First-principles data

* orthorhombic Au₃Ag (Cmmm): PBEsol (remark: doubtful) mean density of states in a window of roughly ±0.4 eV centred on EF 0.271 states/eV per atom
* Ta2Co3Si (P63/mmc): r2SCAN+rVV10 (remark: doubtful: it includes the strain energy of another functional's geometry) formation energy from the elements -0.42 eV atom⁻¹
* orthorhombic Al₂SnO₅ (Cmcm), Ga_Sn, 1-in-6 replacement: HSE06 (remark: doubtful: the cell isn't fully relaxed) calculated max. energy gap near EF 4.344 eV, calculated energy gap between occupied and unoccupied states 0.084 eV, net magnetic moment of the simulation cell (spin only) 1 μ_B, max. atomic spin moment ms 0.319 μ_B
* tetragonal Cs₂WClBr₅ (I4mm), Rb_Cs, 1-in-8 replacement: r2SCAN+SOC mean density of states in a window of roughly ±0.4 eV centred on EF 0.674 states/eV per atom
* orthorhombic ordered Sn₀.₅Ge₀.₂₅Si₀.₂₅ (Ama2), neutral Geᵢ, 32-atom cell, μi = μi(pure element): r2SCAN+SOC (remark: doubtful: it includes the strain energy of another functional's geometry) defect formation energy 2.09 eV
* monoclinic ZnBi₂O₄(010) surface (C2/m), t_film = 5.1 Å: r2SCAN+rVV10 calculated minimum direct energy gap 2.202 eV
* rhombohedral YScCS(112̄0) surface (R3m), t_film = 8.9 Å: WC (remark: doubtful: it includes the strain energy of another functional's geometry) surface formation energy 1.88 J/m^2
* tetragonal Au₂PdSn (I4̄m2): r2SCAN+SOC formation energy from the elements -0.17 eV atom⁻¹
* Cs2PdSeTe (Cm), As substituting for Te, 1 in 7: HISS calculated max. energy gap near EF 1.077 eV, calculated energy gap between occupied and unoccupied states 1.077 eV, net magnetic moment of the simulation cell (spin only) 1 μ_B, max. atomic spin moment ms 0.393 μ_B
* orthorhombic YNbN₂O (Pmc2₁): HISS (remark: doubtful) electron band mass 1.02 m0
* hexagonal Ti₃Co₂Au₃ (P6̄2m): HSE06 mean density of states in a window of roughly ±0.2 eV centred on EF 0.509 states/eV per atom
* Ta6Co7 (R-3m), (10-11) surface, 4.1 Å film: HSE06 mean density of states in a window of roughly ±0.2 eV centred on EF 0.630 states/eV per atom
* orthorhombic Au₂Zn₃(010) surface (Fdd2), t_film = 13.2 Å: HSE06 electron work function 4.48 eV
* trigonal KCrS₂ (P3̄m1): MACE-MPA-0 (machine-learned potential) volume 20.8 Å³ per atom [experiment: KCrS2 (R-3m): volume 19.99 Å³/atom (diffraction)]
* rhombohedral Ti₅Ru₂C₃ (R3̄m), neutral Bᵢ, supercell of 40 atoms: r2SCAN mean density of states in a window of roughly ±0.4 eV centred on EF 0.505 states/eV per atom
* rhombohedral La₂Rh₃Zn (R3̄m): r2SCAN+SOC mean density of states in a window of roughly ±0.4 eV centred on EF 0.446 states/eV per atom